DFT results

Formula  Space group  System  Functional  Result  measured
2H-niobium(IV) selenide  -  +2% uniaxial strain along [11-20], other dimensions held  GFN1-xTB (tight binding)  theoretical energy gap 0.0 eV  unstrained NbSe2 (P63/mmc): band gap 0 eV (a metal, no gap)
Ni3CoTaZr  Cc  -  SevenNet-0 (machine-learned potential)  polycrystalline transverse sound velocity 2.207 km/s; Debye temperature from elastic constants 312.7 K  -